DFT results

1. Pd3In in Pm-3m, Mo_In defect, 1 of 8 replaced: TM (remark: doubtful: it includes the strain energy of another functional's geometry) ΔE_sub 0.9 eV
2. Sb2AsS2 in C2/m, Sn_As defect, 1 of 6 replaced: SOGGA (remark: doubtful: it includes the strain energy of another functional's geometry) ΔE_sub 0.6 eV
3. ScVO4 in C2/c, In_V defect, 1 of 4 replaced: DFT-HSE06 theoretical widest band gap in the vicinity of the Fermi level 2.347 eV, theoretical HOMO-LUMO gap 2.347 eV, total spin magnetic moment of the cell 2 μB, maximum atom-resolved spin moment 0.728 μB; vs expt.: undoped ScVO4 (I41/amd): optical gap 3.49 eV (77 K, lowest band of the luminescence excitation spectrum)
4. In3Ga5Se6S2 in Pm, neutral V_Se defect (site 5 of 6), simulation box of 32 atoms: rVV10 theoretical widest band gap in the vicinity of the Fermi level 0.351 eV, theoretical HOMO-LUMO gap 0.351 eV
5. Mg3Gd in Fm-3m, (110) surface, 5.1 Å film: DFT-PBEsol (remark: not the ground state) net magnetization 1.8 μB per atom
6. W2MoAl in P42/mmc, In substituting for Al, 1 in 8: DFT-r2SCAN density of electronic states g(E) within roughly 0.4 eV on either side of the Fermi level 0.393 states/eV per atom
7. Ca4PtAu in C2/c, (001) slab, 5.5 Å thick film: DFT-HSE06 density of electronic states g(E) within roughly 0.2 eV on either side of the Fermi level 0.542 states/eV per atom
8. Ca4Mg4SiGe3 in I4mm: SevenNet-0 (machine-learned potential) E_form -0.5 eV atom⁻¹
9. Sc3AlO6 in C2/m, Zr_Sc defect (5-fold site), 1 of 12 replaced: r2SCAN+D3(BJ)-ATM total spin magnetic moment of the cell 1 μB, maximum atom-resolved spin moment 0.336 μB
10. CaAlSiH in P3m1, (11-20) slab, 8.2 Å thick film: r2SCAN+rVV10 specific surface energy 1.1 J/m^2
11. Cu3Ga3Se2Te4 in Cc: DFT-r2SCAN cell parameter a 20.36 Å, b 8.340 Å, c-axis lattice parameter 7.184 Å, β angle of the conventional unit cell 90.30 °
12. Be3Zn3SeTe5 in P3m1, Au substituting for Be (site 1 of 3), 1 in 9: DFT-HSE06 theoretical widest band gap in the vicinity of the Fermi level 1.826 eV, theoretical HOMO-LUMO gap 0.000 eV
13. Zr2Ni2Au in P4/mbm: PBEsol+DMFT maximum long-time d-shell magnetic moment in the paramagnetic phase 0.000 μB, maximum short-time (τ = 0) d-shell moment 1.031 μB, quasiparticle mass renormalization 1.080
14. Ge6SSeTe4 in P1, neutral V_Ge defect (next to 1 S and 5 Te), 24-atom host supercell, chemical potentials taken from the elemental phases: SCAN+rVV10 (remark: doubtful: it includes the strain energy of another functional's geometry) E_form 0.7 eV
15. CoGa4Al in I4/mcm, Pb_Al defect, 1 of 4 replaced: DFT-HSE06 ΔE_sub 1.6 eV
16. KAuCl4 in P21/c: DFT-PBEsol E_form -1.0 eV atom⁻¹; vs expt.: formation enthalpy -609 kJ/mol (isoperibol solution calorimetry)
17. AlB2As3 in I-4m2: DFT-HSE06 theoretical widest band gap in the vicinity of the Fermi level 1.262 eV, theoretical HOMO-LUMO gap 1.262 eV
18. RuCu8Al3 in P3m1: DFT (LDA) density of electronic states g(E) within roughly 0.4 eV on either side of the Fermi level 0.359 states/eV per atom
19. SrGd2Al2O7 in I4/mmm, neutral Sr vacancy, 48-atom cell: DFT-PBEsol theoretical widest band gap in the vicinity of the Fermi level 2.638 eV, theoretical HOMO-LUMO gap 0.000 eV
20. monoclinic InVO4 in C2/m, Ta_V defect (site 1 of 2), 1 of 4 replaced: DFT-HSE06 theoretical widest band gap in the vicinity of the Fermi level 4.854 eV, theoretical HOMO-LUMO gap 4.854 eV
21. Ni3In in P63/mmc, Co_Ni defect, 1 of 18 replaced: DFT-r2SCAN (remark: doubtful) ΔE_sub 0.4 eV
22. KYIn2I6 in R3, S substituting for I (2-fold site), 1 in 18: vdW-DF2 total spin magnetic moment of the cell 1.003 μB, maximum atom-resolved spin moment 0.250 μB
23. Al3PAs2 in Imm2, (010) surface, 17.9 Å film: TPSS ionisation energy 5.5 eV
24. Mg2SSe in Pmmn, (010) surface, 5.3 Å film: DFT-HSE06 theoretical E_gap 3.4 eV
25. α-PbO2-type SnO2 in Pbcn, Cd substituting for Sn, 1 in 8: DFT-PBEsol ΔE_sub 5.6 eV
26. La3Al4Si6 in P-3m1: DFT-HSE06 density of electronic states g(E) within roughly 0.4 eV on either side of the Fermi level 0.285 states/eV per atom
27. Ca2Ag2CoO2S2 in I4/mmm: DFT-PBEsol net magnetization 0.2 μB per atom
28. Sc7Co2Se2 in Imm2, (010) slab, 13.8 Å thick film: DFT-PBEsol work function 3.8 eV
29. Nb2MoSi2 in P4/mbm, Cr substituting for Mo, 1 in 6: PET-OMat-S (machine-learned potential) ΔE_sub 0.5 eV
30. Ni2Cu in I41/amd, (001) surface, 10.5 Å film: DFT-HSE06 (remark: doubtful) work function 4.1 eV
31. Pt2Ni3 in I4/mmm: DFT-r2SCAN cell parameter a 2.689 Å, c-axis lattice parameter 17.44 Å, mass density 14.91 g/cm3, mean nearest-neighbor separation 2.507 Å, smallest interatomic separation 2.448 Å
32. Ca4FeO5 in I4/m, (110) slab, 10.4 Å thick film: r2SCAN+rVV10 (remark: doubtful: the result may have an error that comes from the set-up or the analysis) maximum atom-resolved spin moment 3.471 μB